First-principles data

PBEsol run on Sr2Mg2SiGe (Ima2) finished: mean atomic volume = 25 Å^3/atom
HSE06 run on ZrTi3Pt4In2Sb2 (No. 5) finished: mean atomic volume = 20 Å^3/atom
LDA+U+SOC run on LuAlO3 (No. 160), with the lattice vectors of BiAlO3 finished: calculated lowest direct band-gap energy E_dir = 4.104 eV
HSE06 run on Cd4HgO5 (No. 87) finished: calculated band gap E_g = 0.0 eV
LDA run on Ge5Si7C4 (No. 6), under uniaxial strain of +2% in the [001] direction finished: calculated band gap E_g = 0.0 eV
vdW-DF2 run on PbO2 (Fm-3m) finished: mean atomic volume = 14 Å^3/atom; vs lab value: PbO2 (P42/mnm): volume = 13.88 Å³/atom (diffraction)
HSE06 run on ZnGeS3 (No. 148) finished: formation enthalpy = -0.4 eV/atom
PBEsol run on Zr3Sc3Rh4In6 (No. 38) finished: formation enthalpy = -0.7 eV/atom
PET-OMat-S (machine-learned potential) run on CaAuZn2Ga (No. 107), with the lattice vectors of SrAuZn2Ga finished: modulus of rigidity (Hill average) = 15.19 GPa, Young's modulus E in the Hill approximation = 41.25 GPa, c11 = 73.14 GPa, c12 = 25.30 GPa, c13 = 41.88 GPa, c33 = 77.51 GPa
MACE-MPA-0 (machine-learned potential) run on AlPO2Se2 (No. 1) finished: mean atomic volume = 22 Å^3/atom
r2SCAN run on Mo3C2 (No. 127) finished: mean atomic volume = 11 Å^3/atom
TM run on BeAs2 (No. 15) finished: electron effective mass m* = 0.19 m_e
LDA run on InSnGaF6 (No. 143) finished: formation enthalpy = -2.5 eV/atom
PBEsol run on TiSn3S4Te4 (C2) finished: formation enthalpy = -0.4 eV/atom
HSE06 run on CuFeCl3I (No. 1) (remark: not the ground state) finished: electron effective mass m* = 1.74 m_e
PET-OMat-S (machine-learned potential) run on NiCuPt (No. 74), pressure: 4.5 GPa finished: mean atomic volume = 12 Å^3/atom
PBEsol run on HfZr4Zn5 (P4/mmm) finished: mean atomic volume = 18 Å^3/atom
r2SCAN run on AlB2-type CrB2, +3% equibiaxial strain in (0001) (remark: doubtful; without LO-TO splitting) finished: highest-frequency Γ mode without LO–TO splitting = 776 cm-1
HSE06 run on SrCuCrS3 (No. 63), UUD spin structure finished: calculated band gap E_g = 1.2 eV
HSE06 run on chalcopyrite CdGeP2 (No. 122) finished: calculated band gap E_g = 1.7 eV; vs lab value: band gap = 1.72 eV (chalcopyrite, 300 K, direct, undoped)
HSE06 run on VMo3S7Se (No. 156), with the lattice vectors of VSn3S7Se finished: largest single-site spin moment (m_max) = 2.069 μ_B
HSE06 run on K2NiF4-type Ca2GeO4 (No. 139), +1.5% equibiaxial strain in (001) finished: calculated lowest direct band-gap energy E_dir = 5.468 eV, hole effective mass (harmonic mean over directions) = 1.249 m_e, strain-induced change in total energy = 3.711 meV atom⁻¹, average in-plane normal stress (+ tensile, − compressive) = 3.571 GPa
HSE06 run on SrSnO3 (No. 74), under uniaxial strain of +1.2% in the [010] direction finished: calculated band gap E_g = 3.4 eV; vs lab value: unstrained SrSnO3 (Pnma): band gap = 3.9 eV (powder, 295 K, UV-Vis-NIR reflectance)
PBEsol run on Ti3MoSi4 (No. 6), -4.5% (001) biaxial strain, out-of-plane dimension fixed finished: DOS within ~0.2 eV of E_F = 0.508 states/eV per atom, strain-induced change in total energy = 86.17 meV atom⁻¹, average in-plane normal stress (+ tensile, − compressive) = -23.36 GPa
GW (G0W0 from PBEsol) run on PdS2O5 (No. 15), -1.2% equibiaxial strain in (010) finished: calculated band gap E_g = 2.3 eV
r2SCAN run on Mg4IrPtAl2 (P-6m2), +2% biaxial strain in the (0001) plane finished: unit cell dimension a = 4.409 Å, length of lattice vector c = 8.504 Å, calculated density = 6.247 g/cm3, nearest-neighbor distance averaged over all atoms = 2.677 Å, shortest Pt–neighbor distance in the first coordination shell = 2.545 Å, d_max from Pt to its first coordination shell = 2.545 Å
PET-OMat-S (machine-learned potential) run on Zr3V (No. 63) finished: formation enthalpy = 0.1 eV/atom
PBEsol run on FeIr2Ga3 (P4/mmm), on the lattice of FeCo2Ga3 finished: c33 = 599.8 GPa, c44 = 182.0 GPa, Poisson's ratio (Voigt–Reuss–Hill average) = 0.320, polycrystalline longitudinal elastic wave velocity v_l = 6.329 km s⁻¹, transverse wave speed c_T in a polycrystalline solid = 3.256 km s⁻¹, elastic-constant Debye temperature T_D = 481.3 K
PET-OMAD-S (machine-learned potential) run on In4AlPSb4 (No. 44) finished: compression modulus = 46 GPa
HSE06 run on Co3FePdNi3 (No. 99) finished: DOS within ~0.2 eV of E_F = 0.392 states/eV per atom, spin polarization ratio near the Fermi energy = -48.88 %, largest single-site spin moment (m_max) = 3.259 μ_B
r2SCAN run on α-cristobalite SiO2 (No. 92) finished: mean atomic volume = 14 Å^3/atom; vs lab value: volume = 14.40 Å³/atom (338 K, diffraction)
r2SCAN+D3(BJ) run on NaCl-type HgS (remark: doubtful) finished: E − E(P3221) = 149.5 meV atom⁻¹